DFT results

- delta-Y$_2$S$_3$ (P2$_1$/m): MS2 computed band gap 1.84 eV [expt.: band gap 2.58 eV (monoclinic)]
- marcasite-type OsP2 (Pnnm), on the r2SCAN structure: hybrid DFT (HSE06) computed band gap 1.41 eV [expt.: band gap 1.13 eV (powder, 298 K, diffuse reflectance)]
- Cu$_4$O$_3$ (I4$_1$/amd): B3LYP computed band gap 2.53 eV [expt.: Cu4O3 (I41/amd): band gap 1.5 eV (film, optical absorption)]
- monoclinic LaPO$_4$, r2SCAN-optimized structure: LC-ωPBE computed band gap 13.22 eV [expt.: optical gap 8.0 eV (host exciton creation energy near 10 K)]
- olivine LiNiPO$_4$: vdW-DF-cx computed band gap 1.29 eV [expt.: optical gap 5.1 eV (powder, main absorption edge in diffuse reflectance)]
- CaI2 (P-3m1), on the r2SCAN+rVV10 structure: DD-RSH-CAM with spin-orbit coupling computed band gap 5.52 eV [expt.: band gap 6.0 eV]
- delafossite LaCuO$_2$: HSE06+D3 computed band gap 3.92 eV
- helvite (Be$_3$Mn$_4$Si$_3$O$_{12}$S): r2SCANh computed band gap 4.43 eV
- PbCu$_2$O$_2$ (C2/c): r2SCANh computed band gap 1.57 eV [expt.: band gap 1.7 eV (powder, optical measurement)]
- hexagonal YAlO$_3$ (P6$_3$/mmc), r2SCAN-optimized structure: hybrid DFT (HSE06) computed band gap 5.35 eV
- BaHgS2 (Pmc21): vdW-DF2 computed band gap 1.03 eV
- Ba$_3$Zr$_2$S$_7$ (P4$_2$/mnm): DFT (PBEsol) computed band gap 0.71 eV [expt.: band gap 1.28 eV (single crystal, 295 K, photoluminescence peak)]
- tetragonal CsPb$_2$Br$_5$, r2SCAN+rVV10 optimized structure: mBJ computed band gap 3.83 eV [expt.: optical gap 3.8 eV (powder, diffuse reflectance onset)]
- SrGa$_2$S$_4$ (Fddd), r2SCAN-optimized structure: CAM-B3LYP computed band gap 6.75 eV [expt.: band gap 4.4 eV (orthorhombic)]
- calcite-type FeCO$_3$: r2SCANh computed band gap 2.66 eV
- orthorhombic SnSe (Pnma), r2SCAN+rVV10 optimized structure: LC-ωPBE computed band gap 4.68 eV [expt.: band gap 0.9 eV (approximate)]